DFT results

Hf1 N4 V1 Zr2 [Pmm2] / DFT-PBEsol / calculated band gap: 0.00 eV
ordered Sn0.5Ge0.5O2 [Pmn2_1] / LAK / hole mass (harmonic mean over directions): 1.556 m_e
Bi2Se3, sheet / MS2 / calculated band gap: 1.01 eV
ordered Mg0.75Zn0.25O [Pm-3m] / DFT-PBE / energy relative to the P4/mmm structure: -1.98 meV/atom
β-trilithium vanadate, +1.6% uniaxial strain along [010] / r2SCANh / calculated smallest direct gap: 5.232 eV; vs measured: unstrained Li3VO4 (Pmn21): optical gap 3.87 eV (single crystal, UV-visible transmission edge)
Ta4Ge3C [P-43m] / RPBE / volume: 21.9 Å³/atom
Ge1 H2 O4 Pb1 [I-42d] / HSE06@PBE / calculated smallest direct gap: 5.342 eV
Ge2 Pt1 Se3 [Immm] / SevenNet-l3i5 (machine-learned potential) / lowest optical phonon at the zone centre (negative if imaginary): -100.0 cm⁻¹